Crystal  Symmetry  Case  Method  Volume per atom [Å³/atom]  experimental value
Y2NiZn  #225  -  r²SCAN+rVV10  20.5  -
Mg3Zn3S2Te3Se  Cm  -1% uniaxial strain along [010]  r2SCAN  26.3  -
Cu2InGaTe4  #121  -  r²SCAN+D3(BJ)-ATM  28.4  -
cubic BAs  F-43m  at 12 GPa  r²SCAN+D4  12.6  BAs (F-43m) at ambient pressure: volume 13.63 Å³/atom (diffraction)
silver indium telluride  #121  -0.5% biaxial strain in the (110) plane  r2SCAN  34.8  unstrained AgInTe2 (I-42d): volume 33.02 Å³/atom (diffraction)
Lu3AuO6  #2  -  HSE06  12.9  -
InGa5Se6  #8  -  HSE06+D3(BJ)  24.3  -
TaCo2Cu  #71  -  PET-OMat-S (machine-learned potential)  12.5  -
cesium hexachlorotitanate  #225  -  PET-MAD-S 1.6+D3(BJ) (machine-learned potential)  29.2  volume 29.64 Å³/atom (diffraction)
WRu2Ni  #139  -  LDA  13.0  -
tellurium trioxide  #167  +3% uniaxial strain along [0001]  PBEsol  11.7  unstrained TeO3 (R-3c): volume 11.35 Å³/atom (diffraction)
TiWInC  #186  -  WC  14.4  -
SnSi5  #44  -3% uniaxial strain along [001]  PBEsol  21.8  -
BSi2Sb  #122  -  vdW-DF2  20.0  -
Ti2AlN  #194  -2% uniaxial strain along [1-100]  LDA  12.4  -
MgCu2GeTe4  #121  at 2 GPa  optPBE-vdW  28.5  -